rigid-ion Morse (force field) predicts that MgSiO₃ (space group R32) has a C44 of 46.17 GPa. In experiments on MoN (P63mc), the volume is 10.01 Å³/atom (diffraction). r²SCAN predicts that WC-type MoN (space group P6̄m2) has an atomic volume of 10.1 A^3/atom. HSEsol gives H₂CoO₂ (space group P3̄m1) a net magnetic moment μ of 0.60 μB/atom. RPBE gives NiPd (space group P4mm) (remark: doubtful: it includes the strain energy of another functional's geometry) an E_rel (reference: P4/mmm ordering, 22% unlike pairs) of -3.345 meV atom⁻¹. GGA-PBE gives intermetallic Fe₃Co (space group R3̄m) (uniaxially strained by +1% along [112̄0], zero transverse strain) an avg. NN distance r_NN of 2.467 angstrom, a shortest center-to-vertex distance in the Co coordination polyhedron of 2.490 angstrom and a maximum first-shell bond length around cobalt of 2.508 angstrom. GGA-PBEsol predicts that GeSi₂O₆ (space group C222) ((001) biaxial strain, ε_∥ = -1.5%, ε_⊥ = 0) has a calculated VBM–CBM gap of 4.53 eV. GGA-PBEsol predicts that the hafnium tungsten titanium oxide HfWTi₂O₈ (space group Imm2) has an E_form of -2.89 eV atom⁻¹. SevenNet-l3i5 (machine-learned potential) predicts that SnSiGe (space group Cm) ((100) plane strained biaxially by +1.6%) has an atomic volume of 26.4 A^3/atom.